DFT results

Crystal, Space group, System, Theory, Remark, Result, experimental value
Al3B2As5, "R3m, no. 160", -, HSE06, -, theoretical VBM–CBM gap 1.2 eV, -
ZrGaSe, "P4/nmm, no. 129", -, PBEsol, -, theoretical VBM–CBM gap 0.0 eV, -
Fe2Al, "I4_1/amd, no. 141", -, r2SCAN, -, cell parameter a 3.636 angstrom; lattice parameter c 22.64 angstrom; mass density 6.153 g cm⁻³; mean nearest-neighbour distance 2.572 angstrom; minimum distance between any two atoms 2.571 angstrom, -
TaNb3W2C3, "P3m1, no. 156", "neutral missing tungsten atom (v_W) (site 2 of 2), 36 atoms/cell", r2SCAN, -, N(E) within ~0.4 eV of EF 0.407 states/eV per atom, -
ScCo4Sb2, P42/mnm, "(100) surface, 7.3 Å film", LDA, doubtful: it includes the strain energy of another functional's geometry, surface formation energy 1.6 J/m², -
Ca4AlGa3O10, "C2, no. 5", -, MACE-MPA-0+D3(BJ) (machine-learned potential), -, modulus of rigidity (Hill average) 67.89 GPa; Young's modulus E in the Hill approximation 175.0 GPa; highest Gamma-point phonon wavenumber of the calculated cell 726.0 cm^-1; Ca2Ga2O5–Ca2Al2O5 mixing energy (Ima2 endmembers as reference) -7.267 meV/atom; Poisson's ratio νH in the Hill approximation 0.289; longitudinal wave speed cL in a polycrystal 7.300 km s⁻¹, -
K2LiGaAs2, "Cmce, no. 64", "(110) surface plane, film thickness 4.8 Å", r2SCAN, -, ionization potential 3.1 eV, -
MgRh2Pt, P4/mmm, "Ru substituting for Rh, 1 in 16", PET-OMat-S (machine-learned potential), -, substitution energy E_sub 0.7 eV, -
B2 NiMn, -, "substitutional lithium on the manganese site (Li_Mn), sublattice concentration 1/16", PBEsol+DMFT, -, maximum dynamically screened moment of a d shell in the paramagnetic state 3.644 μ_B; maximum short-time (τ = 0) d-shell moment 3.776 μ_B, -
TmTl, -, "(110) film, about 11 Å thick, with Hg for the outermost Tl", PBEsol, -, mean nearest-neighbour distance 3.158 angstrom; z_max − z_min of the atomic positions 7.847 angstrom; distance from a substituent to the closest unsubstituted atom of the slab 3.105 angstrom, -
TiNbSb, P4/nmm, "(001) surface, 17.6 Å film", HSE06, -, N(E) within ~0.2 eV of EF 0.532 states/eV per atom, -
AgIF6, Fm-3m, "Pt substituting for Ag, 1 in 4", TM, -, theoretical electronic gap between occupied and empty levels 0.000 eV, -
Pt3TeS4Se, -, "I substituting for S (site 1 of 2) in a sheet, 1 in 16", r2SCAN, -, substitution energy E_sub 0.8 eV, -
Co2Pt, "C2/m, no. 12", -, PBEsol, -, cell parameter a 8.123 angstrom; lattice constant b 3.660 angstrom; lattice parameter c 5.156 angstrom; mass density 14.27 g cm⁻³; mean nearest-neighbour distance 2.528 angstrom; β (conventional cell) 108.2 degrees, -
TiSiC2, "P-4m2, no. 115", -, MACE-MPA-0 (machine-learned potential), -, modulus of rigidity (Hill average) 44.18 GPa; Young's modulus E in the Hill approximation 121.3 GPa; single-crystal elastic constant C11 272.6 GPa; single-crystal elastic constant C12 73.17 GPa; single-crystal elastic constant C13 135.2 GPa; single-crystal elastic constant C33 202.0 GPa, -
cubic BP, -, "substitutional antimony on the boron site (Sb_B), sublattice concentration 1/27", TPSS, -, theoretical largest gap near EF 0.944 eV; theoretical electronic gap between occupied and empty levels 0.000 eV, undoped BP (F-43m): band gap 2.0 eV (300 K)
Y2Pd4Ga3Ge, "P-4m2, no. 115", "neutral missing palladium atom (v_Pd) (site 2 of 3), 30-atom host supercell, chemical potentials taken from the elemental phases", HSE06, doubtful: it includes the strain energy of another functional's geometry, formation energy E_f 1.9 eV, -
SrCo4Ge6, I-42m, "(001) surface, 12.8 Å film", r2SCAN, -, vacuum work function 4.1 eV, -
In2GaAl2As5, "C2, no. 5", "(100) surface plane, film thickness 9.2 Å", optB88-vdW, -, electron affinity 3.7 eV, -
CsCaBr3, "Cmcm, no. 63", "(100) surface plane, film thickness 4.3 Å", PBEsol, -, electron affinity 2.6 eV, -
orthorhombic CaTiO3, "Pnma, no. 62", "substitutional zinc on the calcium site (Zn_Ca), sublattice concentration 1/8", HSE06, doubtful: it includes the strain energy of another functional's geometry, substitution energy E_sub 4.2 eV, -
RhPoBr, "C2/m, no. 12", "two-dimensional (2D) nanosheet, 3-layer", optB88-vdW, -, cleavage energy Ecl 0.4 J/m², -
TiV2, -, "slab model of the (110) surface, ~9 Å thick", PBEsol, -, vacuum work function 4.7 eV, -
Nb2CSi, "P6_3/mmc, no. 194", "(11-20) surface plane, film thickness 4.8 Å", rev-vdW-DF2, -, vacuum work function 4.3 eV, -
BaIr, P63/mmc, "(11-20) surface, 5.3 Å film", r2SCAN, -, surface formation energy 0.6 J/m², -
BaCo2S3, Cmcm, -, r2SCAN, -, N(E) within ~0.4 eV of EF 0.523 states/eV per atom; spin polarization ratio near the Fermi energy 0.70 %; largest local spin magnetic moment μ_spin 1.966 μ_B, -
InGa3Se3S, "Pm, no. 6", -, PET-OMat-S+D3(BJ) (machine-learned potential), -, mean atomic volume 25 A^3/atom, -
Zn4SiGe3O12, "P-1, no. 2", -, r2SCAN, -, E_form -1.9 eV/atom, -
Tl2MnBr4Cl2, "I4/mmm, no. 139", -, LDA, -, net magnetic moment μ 0.3 μB/atom, -
GaAl2P3, "Cc, no. 9", -, GW (G0W0 from r²SCAN), -, theoretical VBM–CBM gap 2.5 eV, -
FeRhNi2, "P4/mmm, no. 123", -, PET-OMat-S (machine-learned potential), -, bulk modulus B0 173 GPa, -
Ba4AgIn, "P4/mmm, no. 123", "substitutional cadmium on the silver site (Cd_Ag), sublattice concentration 1/4", r²SCAN+SOC, doubtful: it includes the strain energy of another functional's geometry, substitution energy E_sub -0.4 eV, -